Calculated properties

When In3Y2SbTe6 in Cm is calculated with DFT (LDA) (remark: doubtful: it includes the strain energy of another functional's geometry), the energy of mixing from InYTe2 and InSbTe2 in the R3m structure is 10.93 meV/atom.

When the platinum nickel silicide PtNi$_{2}$Si$_{4}$ in R$\bar{3}$m is calculated with DFT-r2SCAN, the lattice constant a is 3.668 Å, the lattice constant c is 24.43 Å, the density is 7.432 g/cm³, the mean distance to the nearest neighbour is 2.340 Å, the shortest distance from Pt to its first shell of neighbours is 2.515 Å and the longest distance from Pt to its first shell of neighbours is 2.551 Å.

We ran DFT-r2SCAN on intermetallic Ir$_{2}$Ni in P$\bar{3}$m1 (-1% uniaxial strain along [11-20]) and found that its density of states within about 0.2 eV of the Fermi level is 1.086 states/eV per atom, its mean Fermi velocity is 4.458 10⁵ m/s, its spin polarisation near the Fermi level is -23.37 %, its largest spin moment on one atom is 0.559 μB, its energy relative to the unstrained cell is 2.079 meV/atom and its uniaxial stress, positive in tension is -5.219 GPa.

We ran HSE06+D3(BJ) on Hf2ZrSe2Te4 in P3m1 and found that its elastic constant C33 is 62.57 GPa, its elastic constant C44 is 23.28 GPa and its Poisson's ratio (Hill average) is 0.184.

We ran DFT-r2SCAN on 2H-CuAlO2 in P63/mmc (at 4 GPa) and found that its lattice constant a is 2.818 Å, its lattice constant c is 11.27 Å, its density is 5.247 g/cm³, its mean distance to the nearest neighbour is 1.865 Å, its shortest distance from Al to its first shell of neighbours is 1.890 Å and its longest distance from Al to its first shell of neighbours is 1.890 Å. When CuAlO2 (P63/mmc) at ambient pressure is measured, a = 2.858, c = 11.293 Å (diffraction). When CuAlO2 (rhombohedral, R-3m) at ambient pressure is measured, the density is 5.104 g/cm³ (X-ray).

When C2Nb4SSeTe2 in Cm, no. 8 ((100) biaxial strain, ε∥ = +1.5%, ε⊥ = 0) is calculated with optPBE-vdW, the density of states within about 0.2 eV of the Fermi level is 0.198 states/eV per atom.

When intermetallic WNi$_{3}$In$_{2}$ in P4/mmm (on the lattice of WNi3Mg2) is calculated with DFT-PBEsol, the lowest optical phonon at the zone centre (negative if imaginary) is 83.18 cm⁻¹.

We ran AM05 on intermetallic HfPtPdAu in I$\bar{4}$m2 (on the lattice of HfPtPdCu) and found that its density of states within about 0.2 eV of the Fermi level is 0.268 states/eV per atom and its mean Fermi velocity is 6.969 10⁵ m/s.